1. orthorhombic CuO (space group Cmce), (001) plane strained biaxially by +2.4%: rev-vdW-DF2 cell volume per atom 11 Å3/atom [experiment: unstrained CuO (C2/c): volume = 10.13 Å³/atom (diffraction)]
2. rhombohedral MgSiO3 (space group R32): MACE-MPA-0 (machine-learned potential) elastic tensor component C44 117.6 GPa, Poisson's ratio (Voigt–Reuss–Hill average) 0.260, longitudinal wave speed cL in a polycrystal 9.837 km s⁻¹, aggregate shear-wave velocity VS 5.600 km s⁻¹, Debye characteristic temperature from elastic data 893.4 K [experiment: MgSiO3 (bridgmanite, Pnma): transverse speed of sound = 6.69 km/s; MgSiO3 (enstatite, Pbca): Poisson's ratio = 0.22, Debye temperature = 731 K (from elastic constants, from room-temperature mean sound velocity); MgSiO3 (perovskite, Pnma): longitudinal speed of sound = 10.94 km/s (298 K)]
3. orthorhombic Ta2CN (space group Imm2): DFT-r2SCAN density of states within about 0.2 eV of the Fermi energy 0.517 states/eV per atom, mean carrier speed at the Fermi energy 3.532 10⁵ m/s
4. hexagonal Bi2ScAlO6 (space group P-6m2): DFT-PBEsol calculated density 7.130 g/cc, nearest-neighbor distance averaged over all atoms 2.044 Å, cell parameter a 3.573 Å, unit-cell parameter c 12.34 Å, mean distance between the bismuth site and the 6 closest atoms 2.363 Å
5. orthorhombic TlBiI4 (space group Cmmm): DFT-PBEsol cell volume per atom 46 Å3/atom
6. rhombohedral Ge13Si (space group R3m), (10-10) plane strained biaxially by -3%: SevenNet-l3i5 (machine-learned potential) strain energy 15.30 meV atom⁻¹, average of the two in-plane principal stresses (tension taken as positive) -3.581 GPa
7. GeTi2O6 (space group C2): MACE-MPA-0+D3(BJ) (machine-learned potential) (remark: without LO-TO splitting) highest phonon wavenumber at q = 0 (without LO–TO splitting) 872 cm^-1
8. C15 RbBi2, constrained to the CsBi2 lattice: PBE+SOC (remark: doubtful) density of states within about 0.2 eV of the Fermi energy 0.523 states/eV per atom
9. wurtzite MgTe, at 3 GPa: GW (G0W0 from PBE) calculated band gap 4.1 eV [experiment: MgTe (β, wurtzite, P63mc) at ambient pressure: band gap = 3.49 eV (direct)]
10. cubic BAs (space group F-43m): DFT-HSE06 calculated band gap 1.9 eV [experiment: band gap = 1.8 eV (approximate value)]
11. trigonal ordered WS1.5Se0.5 (space group P3m1): GFN1-xTB (tight binding) cell volume per atom 17 Å3/atom
12. rhombohedral ScSbSe2Te (space group R3m), (0001) plane strained biaxially by +1.6%: PBE+D3(BJ) cell parameter a 4.041 Å, unit-cell parameter c 57.04 Å, calculated density 5.585 g/cc, nearest-neighbor distance averaged over all atoms 2.830 Å, d_min(Se–first shell) 2.652 Å, longest Se–neighbour distance in the first coordination sphere 2.980 Å
13. orthorhombic SnGeSi2O8 (space group Imm2), (010) plane strained biaxially by -1%: DFT (LDA) calculated band gap 2.9 eV
14. monoclinic Co2PtNi (space group C2/m): DFT-PBE calculated band gap 0.0 eV
15. cubic Heusler Ni2MnGa, (001) plane strained biaxially by +0.5%: PET-OMat-S (machine-learned potential) cell volume per atom 12 Å3/atom
16. rhombohedral IrCo3Si4 (space group R3), uniaxial strain ∥ [0001]: +1%: SevenNet-0 (machine-learned potential) lowest q = 0 optical phonon frequency ν_opt (minus sign if imaginary) 113.1 cm^-1
17. HfRh3 (space group Pm-3m), at 20 GPa: DFT-PBEsol cell volume per atom 14 Å3/atom [experiment: HfRh3 (Pm-3m) at ambient pressure: volume = 14.96 Å³/atom (diffraction)]
18. Cr2RhP2O10 (space group P21/c): DFT-r2SCAN magnetization M 0.3 μB per atom
19. tetragonal TaO2 (space group I41/amd), constrained to the TiO2 lattice: DFT-PBEsol density of states within about 0.2 eV of the Fermi energy 0.216 states/eV per atom
20. rhombohedral Sc2Fe17C3 (space group R-3m), uniaxial strain ∥ [0001]: -1.2%: DFT-PBEsol magnetization M 1.3 μB per atom
21. rhombohedral La2PbSnO6 (space group R-3): DFT-PBE calculated density 7.022 g/cc, nearest-neighbor distance averaged over all atoms 2.205 Å, cell parameter a 6.221 Å, unit-cell parameter c 14.81 Å, mean distance between the tin site and the 6 closest atoms 2.108 Å
22. rhombohedral Bi2CoFeO6 (space group R3): DFT-PBEsol ΔHf -1.2 eV atom⁻¹
23. Zn2GaAl3O8 (space group Cm): PBE+D4 (remark: doubtful) hole effective mass mh* harmonically averaged over directions 1.492 mₑ
24. cubic BaSrZrTiO6 (space group F-43m), (001) plane strained biaxially by -2%: DFT-PBE strain energy 12.18 meV atom⁻¹, average of the two in-plane principal stresses (tension taken as positive) -7.457 GPa
25. orthorhombic HgInGaSe4 (space group Aem2), at 1 GPa: DFT-PBEsol cell parameter a 8.002 Å, unit-cell parameter b 7.918 Å, unit-cell parameter c 11.40 Å, calculated density 6.446 g/cc, nearest-neighbor distance averaged over all atoms 2.486 Å, d_min(Se–first shell) 2.396 Å
26. orthorhombic Ni3AgCu2Bi2 (space group Pmm2), uniaxially strained by -2.4% along [010], zero transverse strain: SevenNet-0 (machine-learned potential) strain energy 3.132 meV atom⁻¹, stress along the uniaxial loading direction (positive for tension) -2.578 GPa
27. rhombohedral LaNdH6 (space group R-3m): PET-OMat-S (machine-learned potential) bulk modulus B 79 GPa
28. Sc5GaN6 (space group P3m1), on the lattice of In5GaN6: DFT-PBEsol elastic tensor component C33 152.7 GPa, elastic tensor component C44 53.85 GPa, Poisson's ratio (Voigt–Reuss–Hill average) 0.285, longitudinal wave speed cL in a polycrystal 7.136 km s⁻¹, aggregate shear-wave velocity VS 3.915 km s⁻¹, Debye characteristic temperature from elastic data 529.3 K
29. rhombohedral AlInGa2O6 (space group R3): DFT-PBEsol modulus of rigidity (Hill average) 93.08 GPa, Hill Young's modulus EH 242.0 GPa, elastic tensor component C11 369.4 GPa, elastic tensor component C12 163.4 GPa, elastic tensor component C13 114.8 GPa
30. B1 CdS, initial structure: rock salt: DFT (LDA) total energy per atom referenced to the zinc-blende (B3) structure 71.23 meV atom⁻¹
31. ordered W0.5Mo0.5Te2, sheet, biaxial in-plane strain ε = +2.4%: DFT-PBEsol strain energy 13.48 meV atom⁻¹, average in-plane stress (tensile positive) 2.434 N/m
32. orthorhombic In2O3 (space group Fdd2): r2SCAN+D3(BJ)-ATM cell volume per atom 12 Å3/atom [experiment: In2O3 (R-3c): volume = 12.61 Å³/atom (diffraction)]